{"formula": "ScSi2", "sg": "Cmcm", "xc": "optB86b-vdW", "calculated band gap [eV]": 0.00}
{"formula": "CoSi", "sg": "No. 194", "xc": "GGA-PBEsol", "bulk modulus B [GPa]": 199, "observed": "CoSi (P213): bulk modulus = 207 GPa"}
{"formula": "ZnMg5Te6", "sg": "No. 162", "case": "+1% axial strain in the [0001] direction", "xc": "HISS+SOC", "calculated band gap [eV]": 0.56}
{"formula": "GaAl2As2Bi", "sg": "No. 8", "xc": "GW (G0W0 from HSE06)", "calculated lowest direct bandgap [eV]": 1.190}
{"formula": "CdPbSnO2Cl2", "sg": "No. 8", "xc": "rVV10", "atomic volume [Å³/atom]": 21.7}
{"formula": "Pd2Nb5Hf", "sg": "No. 71", "case": "(100) plane strained biaxially by +2%", "xc": "WC", "electronic DOS in a window of about ±0.2 eV centered on the Fermi energy [states/eV per atom]": 1.097}
{"formula": "C54 TiSi2", "case": "uniaxial strain ∥ [001]: +2.4%, transverse dimensions constant", "xc": "SCAN+rVV10", "remark": "doubtful", "strain energy [meV atom⁻¹]": 10.10}
{"formula": "ZnMg2O3", "sg": "No. 63", "xc": "PET-OMat-S (machine-learned potential)", "atomic volume [Å³/atom]": 9.8}